{"compound": "trigonal MoSeTe₃Zr", "space_group": "P3m1", "system": "neutral Zr antisite on the Mo site, 24-atom cell", "method": "r2SCAN+rVV10", "density of states within about 0.4 eV of the Fermi level [states/eV per atom]": 0.533}
{"compound": "TaIrSi", "space_group": "Pnma", "method": "r2SCAN+D3(BJ)-ATM", "density of states within about 0.4 eV of the Fermi level [states/eV per atom]": 0.266}
{"compound": "tetragonal Ge₂Mn₂Y", "space_group": "I4/mmm", "system": "neutral Ge vacancy defect, 25-atom cell", "method": "optB88-vdW", "density of states within about 0.4 eV of the Fermi level [states/eV per atom]": 0.906, "spin polarisation near the Fermi level [%]": -22.41, "net spin moment of the cell [μB]": 26.26, "largest spin moment on one atom [μB]": 2.920}
{"compound": "cubic Al₄BaSr", "space_group": "F4̄3m", "method": "vdW-DF2", "density of states within about 0.4 eV of the Fermi level [states/eV per atom]": 0.543}
{"compound": "monoclinic NbS₄W", "space_group": "Cm", "system": "substitutional vanadium on the Nb site (site 1 of 2), 1 in 6", "method": "HSE06+D3(BJ)", "density of states within about 0.4 eV of the Fermi level [states/eV per atom]": 0.128, "spin polarisation near the Fermi level [%]": -62.07, "net spin moment of the cell [μB]": 5.527, "largest spin moment on one atom [μB]": 1.500}
{"compound": "orthorhombic NbNiV", "space_group": "Amm2", "method": "r²SCAN", "density of states within about 0.4 eV of the Fermi level [states/eV per atom]": 1.075}
{"compound": "AgSbSe3", "space_group": "C2/m", "method": "LDA", "density of states within about 0.4 eV of the Fermi level [states/eV per atom]": 0.418}
{"compound": "orthorhombic Al₁₂FeMn", "space_group": "Amm2", "method": "rev-vdW-DF2", "density of states within about 0.4 eV of the Fermi level [states/eV per atom]": 0.304}
{"compound": "cubic IrMoNbZr", "space_group": "F4̄3m", "system": "substitutional Sn on the Nb site, 25% Sn", "method": "LDA", "density of states within about 0.4 eV of the Fermi level [states/eV per atom]": 0.456}
{"compound": "orthorhombic PPd₂", "space_group": "Cmc2₁", "system": "substitutional Te on the P site (9-fold site), 8.33% Te", "method": "vdW-DF", "density of states within about 0.4 eV of the Fermi level [states/eV per atom]": 0.343}
{"compound": "2H-tantalum(IV) selenide", "system": "substitutional Zr on the Ta site, 1 in 8", "method": "r2SCAN+rVV10", "density of states within about 0.4 eV of the Fermi level [states/eV per atom]": 0.515}
{"compound": "cubic Mo₇Nb₉", "space_group": "Pm3̄m", "system": "substitutional W on the Nb site (next to 8 Nb), 1 in 18", "method": "r2SCAN+SOC", "density of states within about 0.4 eV of the Fermi level [states/eV per atom]": 0.686}
{"compound": "orthorhombic CuLaO₃", "space_group": "Imma", "system": "neutral O vacancy defect (6-fold site), 40-atom cell", "method": "HSE", "density of states within about 0.4 eV of the Fermi level [states/eV per atom]": 0.187}
{"compound": "orthorhombic FNiO₂", "space_group": "C222₁", "system": "neutral F vacancy defect, 32-atom cell", "method": "GGA-PBEsol", "density of states within about 0.4 eV of the Fermi level [states/eV per atom]": 0.476, "spin polarisation near the Fermi level [%]": -7.88, "net spin moment of the cell [μB]": 3.998, "largest spin moment on one atom [μB]": 0.870}
{"compound": "Ni6Au2Sn7Pb5", "space_group": "Pm", "method": "WC", "density of states within about 0.4 eV of the Fermi level [states/eV per atom]": 0.440}
{"compound": "HfMnPd6", "space_group": "P63/mmc", "method": "GGA-PBEsol", "density of states within about 0.4 eV of the Fermi level [states/eV per atom]": 0.685, "spin polarisation near the Fermi level [%]": 14.86, "shear modulus (Hill average) [GPa]": 74.38, "Young's modulus (Hill average) [GPa]": 197.3, "elastic constant C11 [GPa]": 295.5, "elastic constant C12 [GPa]": 144.7}
{"compound": "tetragonal CoCr₂", "space_group": "I4/mmm", "method": "LDA (VWN)", "density of states within about 0.4 eV of the Fermi level [states/eV per atom]": 0.984}
{"compound": "tetragonal Ni₂Rh₅", "space_group": "I4/mmm", "system": "neutral Ni vacancy defect, 35-atom cell", "method": "r²SCAN", "density of states within about 0.4 eV of the Fermi level [states/eV per atom]": 1.312, "spin polarisation near the Fermi level [%]": -14.16, "net spin moment of the cell [μB]": 13.76, "largest spin moment on one atom [μB]": 0.953}
{"compound": "tetragonal In₃Pd₁₂Pt", "space_group": "P4/mmm", "system": "substitutional Cd on the In site (site 1 of 2), 1 in 6", "method": "mBEEF", "density of states within about 0.4 eV of the Fermi level [states/eV per atom]": 0.902}
{"compound": "triclinic AgCuS₆", "space_group": "P1̄", "system": "neutral Ag antisite on the Cu site, 32-atom cell", "method": "HSE06+D3(BJ)", "density of states within about 0.4 eV of the Fermi level [states/eV per atom]": 0.236}
{"compound": "Sr2LaFe3O9", "space_group": "P-3m1", "observed": "Sr2LaFe3O9 (P-3c1): ordered moment 2.53 μB (for Fe, 5 K, neutron powder diffraction)", "method": "GGA-PBEsol", "density of states within about 0.4 eV of the Fermi level [states/eV per atom]": 0.327, "spin polarisation near the Fermi level [%]": -50.89, "largest spin moment on one atom [μB]": 2.684}
{"compound": "PtPd4InGe", "space_group": "P4/mmm", "method": "SCAN", "density of states within about 0.4 eV of the Fermi level [states/eV per atom]": 0.474}
{"compound": "tetragonal Fe₃TaV₂", "space_group": "P4/mmm", "method": "r2SCAN-L", "density of states within about 0.4 eV of the Fermi level [states/eV per atom]": 1.014}
{"compound": "Ti2ZnSb3", "space_group": "P-4m2", "system": "neutral Zn-on-Sb antisite (5-fold site), 24-atom cell", "method": "r2SCAN+SOC", "density of states within about 0.4 eV of the Fermi level [states/eV per atom]": 0.648}